[DFT-LDA] InGa₃AsPSb₂(010) surface in Cm, no. 8, 6.3 Å film: electron affinity χ = 4.81 eV
[revPBE+D3(BJ)] Sr₂Cu₂SiGe in Pmm2, no. 25, neutral Ge vacancy defect, 24-atom cell: density of states N(E) averaged over approximately EF ± 0.4 eV = 0.460 states/eV per atom
[GFN1-xTB (tight binding)] GeC₄Si₃ in P3m1, no. 156: energy of mixing ΔE_mix (reference states: Ge₅Si₃ and C₅Si₃, both in space group P3m1) = -112.3 meV atom⁻¹
[r2SCAN meta-GGA] Ge₃N₄ in I4̄3d, no. 220, neutral interstitial H, 28-atom cell, Ge-rich (remark: doubtful: it includes the strain energy of another functional's geometry): defect formation enthalpy ΔHf = 1.63 eV
[HSEsol] BiSb₃Te₆ in Pm, no. 6, 2D sheet, 1 layer: calculated electronic band gap = 1.09 eV [lab value: bulk BiSb3Te6 (alloy, R-3m): band gap = 0.17 eV (FTIR absorption edge)]
[DFT (PBEsol)] Ga2AsSb, (11-20) film, about 8 Å thick ({110} on the underlying cubic axes): VBM depth below vacuum = 4.73 eV
[SevenNet-l3i5 (machine-learned potential)] Ge3Si5 in R3m, neutral Si-on-Ge antisite (site 1 of 3), 32-atom cell, Ge-rich: defect formation enthalpy ΔHf = -0.06 eV
[MACE-MPA-0 (machine-learned potential)] Sc₂BiO₄Cl in P4/mmm, no. 123: isotropic shear modulus μ (Hill approximation) = 29.05 GPa, Young's modulus (Voigt–Reuss–Hill average) = 78.28 GPa, elastic stiffness constant C11 = 153.3 GPa, elastic stiffness constant C12 = 90.15 GPa, elastic stiffness constant C13 = 42.69 GPa, elastic stiffness constant C33 = 127.4 GPa